Calculated properties

At the r2SCAN+rVV10 level, rocksalt InSb [Fm-3m] shows a cell volume per atom of 27.8 Å³ per atom. Measurements on InSb (F-43m) find a volume of 34.12 Å³/atom (diffraction).

At the GFN1-xTB (tight binding) level, AsB3N4 [P-43m] shows a wavenumber of the lowest-lying optical phonon at the Brillouin zone centre (negative if imaginary) of -155.7 cm⁻¹.

At the PET-OMAD-S (machine-learned potential) level, MgB2SnO6 [R-3] shows a shear modulus (VRH average) of 87.28 GPa, a VRH Young's modulus of 218.2 GPa, a C11 of 334.9 GPa, a C12 of 100.5 GPa, a C13 of 72.36 GPa and a C33 of 199.8 GPa.

According to r2SCAN, Al3BN2P2 [P-4m2] (uniaxially strained by +1.6% along [001]) has a cell volume per atom of 12.9 Å³ per atom.

At the PBEsol level, Pd3Rh [Pm-3m] shows a DOS within ~0.4 eV of E_F of 1.679 states/eV per atom, a shear modulus (VRH average) of 78.94 GPa, a VRH Young's modulus of 212.3 GPa, a highest Gamma-point phonon wavenumber of the calculated cell of 233.9 cm⁻¹, a mixing energy relative to Pd and Rh in the Fm-3m structure of 78.86 meV/atom and a Poisson's ratio (Hill) of 0.344.

At the PBEsol level, Sn2Cu [P-3m1] shows a DOS within ~0.2 eV of E_F of 0.433 states/eV per atom, a Fermi velocity averaged over the Fermi surface of 10.92 10⁵ m/s, a ħω_p (directional average) of 9.079 eV, an ab-plane unscreened plasma frequency of 9.752 eV, a c-axis Drude plasma frequency of 7.554 eV and a directionally averaged resistivity–mean free path product of 7.871 10⁻¹⁶ Ω m².

According to LDA, 3C-SiC (uniaxially strained by +1.6% along [110]) (remark: doubtful: differences from other cells or methods may come from unequal k-meshes, smearings or other settings) has a CBM effective mass of 0.30 m_0. Experimentally, unstrained SiC (zincblende, F-43m) has an electron mass of 0.31 m_e.

At the PBEsol level, c-BAs shows a cell volume per atom of 13.6 Å³ per atom. In experiments on BAs (F-43m), the volume is 13.63 Å³/atom (diffraction).

At the RPBE level, Pt3Ir [P-6m2] shows a cell volume per atom of 15.7 Å³ per atom.

According to SevenNet-l3i5 (machine-learned potential), B3 AlAs (uniaxially strained by -1.5% along [110]) has a cell volume per atom of 23.4 Å³ per atom. Experiment gives unstrained AlAs (F-43m) a volume of 22.67 Å³/atom (diffraction).

At the SCAN level, SiO2 [I41/amd] (remark: doubtful: it includes the strain energy of another functional's geometry) shows an energy relative to the rutile phase of 74.52 meV/atom.

At the PBEsol level, MgO [Fm-3m] shows a K_0 of 158 GPa. Experimentally, MgO (Fm-3m) has a bulk modulus of 162.2 GPa (periclase).